Simulation summary

With r²SCAN, we obtain for Rh1 Ru3 (P2_1/m, No. 11) a heat of formation of 0.00 eV atom⁻¹.
Calculations on the (0 0 1) surface of Ba6 O25 Sr4 V6 (P1, No. 1) with r²SCAN yield a surface energy of 0.60 J m-2.
In experiments on Ga2 O3 (β, C2/m), the smallest direct gap is 4.9 eV (ARPES). With HSE06, we obtain for Ga2 O3 (Pnma, No. 62) a calculated smallest direct band-gap energy Eg,dir of 4.27 eV.
Calculations on the (1 0 0) surface of B1 N1 Zr4 (P4_122, No. 91) with r²SCAN yield a surface energy of 2.21 J m-2.
With r2SCAN+rVV10, we obtain for Bi1 Nb2 S4 (C2, No. 5) a bulk modulus B of 79 GPa.
Calculations on the (10-17) surface of Al2 Ni3 Si3 (R3m, No. 160) (non-spin-polarized) with r²SCAN yield a surface energy of 1.54 J m-2.
Calculations on lithium replacing magnesium in chalcopyrite MgSnP2 with the study of a defect (r2SCAN, against HSE06's band edges) yield a defect formation energy E_f (EF at midgap, most favorable chemical potentials) of 0.76 eV.
With a hybrid's calculation of manganese's light (HSE06 ΔSCF on r2SCAN+U's structure, scaled to measurement), we obtain for As2 O6 Sr1 (P6_3/mcm, No. 193) (ion: Mn2+, site: Sr) an Eem(Mn²⁺) of 2.29 eV.
Calculations on Pr4Ni25 (P63/mmc) with r²SCAN (remark: 4f moments left out; the magnetic order is undecided) yield a max. atomic moment of 0.68 μ_B, a magnetisation μ0M of 0.32 T and a magnitude of the spin polarization at the Fermi level of 58 %.
Calculations on Ba1 Cu1 P1 (P2_13, No. 198) with r2SCAN+rVV10 yield an average volume per atom of 22.7 A^3/atom.
Calculations on La2 Ru2 Tm3 (P-1, No. 2) with r²SCAN yield an average volume per atom of 26.6 A^3/atom.
With r²SCAN, we obtain for Ba1 P3 Sn1 Y1 (Cmcm, No. 63) a high-frequency dielectric constant ε∞ (r2SCAN) of 9.37.
With G0W0 with spin-orbit coupling, we obtain for As4 Mg9 Te5 Zn2 (R-3m, No. 166) a calculated E_gap of 1.60 eV.
With r²SCAN, we obtain for BaRu2As2 (P4/nmm) an average volume per atom of 20.0 A^3/atom.
With r²SCAN, we obtain for Bi2 Ca1 N5 Sr1 Zr10 (P-4m2, No. 115) a calculated density of 6.85 g/cm³, a formation energy ΔEcp relative to the most competing phases of 36 meV per atom, an E_coh of 5.98 eV atom⁻¹ and a DOS at EF of 0.46 per eV per atom.
With r²SCAN, we obtain for half-Heusler HfCoSb an average volume per atom of 18.3 A^3/atom.
Calculations on the (2 1 0) surface of Gd7 Hf1 O32 Si1 V7 (Fmm2, No. 42) with r²SCAN (remark: may be polar) yield a surface energy of 0.68 J m-2.
With r²SCAN, we obtain for the (0 1 0) surface of orthorhombic perovskite SrHfO3 (Pnma, No. 62) a surface energy of 1.45 J m-2.
Calculations on La2Ta2O7Cl2 (P42/m) with PBEsol yield a calculated density of 6.59 g/cm³ and a formation energy ΔEcp relative to the most competing phases of 71 meV per atom.
With r2SCAN+rVV10, we obtain for Al2 Ge5 O13 (P-1, No. 2) a heat of formation of -2.25 eV atom⁻¹.
Calculations on the (0001) surface of Sn3 Th2 Y3 (P6_3/mcm, No. 193) with r²SCAN (remark: on (0001), next to Th) yield a dissociative adsorption barrier of gas-phase CH4 (r2SCAN) of 0.74 eV, a r2SCAN activation energy for dissociation of adsorbed CH4 of 0.87 eV and an energy of the CH4 dissociation transition state with the r2SCAN functional of 0.74 eV.
With r²SCAN, we obtain for Na2LaNiGa2Al19O35 (P-1) a max. atomic moment of 1.62 μ_B, a magnetisation μ0M of 0.00 T and a min(E_non-FM) − EFM of -2.2 meV per magnetic atom.
With PBEsol, we obtain for La3AuN (Cmcm) a bulk modulus B of 66 GPa.
Calculations on As1 Ge1 Rh2 (Pmn2_1, No. 31) with r²SCAN yield a calculated density of 9.57 g/cm³, a formation energy ΔEcp relative to the most competing phases of -20 meV per atom, an E_coh of 5.00 eV atom⁻¹ and a DOS at EF of 0.16 per eV per atom.